HISS run on Ti₂TaGe₆ [C222] finished: theoretical band gap = 0.0 eV
GGA-PBEsol run on ordered CoSe₁.₂₅S₀.₇₅ [R3] finished: theoretical band gap = 0.0 eV
HSE06 run on ScAl₂B₃N₆ [P31m] finished: theoretical band gap = 4.9 eV
r²SCAN run on LuBiO₄ [P2/c], (0 1 0) facet, 10.8 Å film (remark: doubtful: the cells may differ in a second way, such as a distortion that only some of them made, so their differences needn't come from the stated change) finished: theoretical band gap = 1.4 eV
HSE06 run on TaWO₄, (100) slab, about 8 Å thick ({001} on the underlying tetragonal axes), with Nb for the outermost Ta finished: theoretical band gap = 0.0 eV
HSE06 run on ordered In₀.₅Ga₁.₅NAs [R3m] finished: theoretical band gap = 0.0 eV
GGA-PBEsol run on ordered InAs₀.₅Sb₀.₅ [I-42d], (1 1 0) facet, 11.2 Å film finished: theoretical band gap = 0.6 eV [expt.: InAs0.5Sb0.5 (alloy, zinc blende, F-43m): band gap 0.11 eV (film, 5 K, magneto-infrared transmission)]
HISS run on chromium disulfide (CrS₂) [R3m], freestanding sheet, 2 layers finished: theoretical band gap = 1.1 eV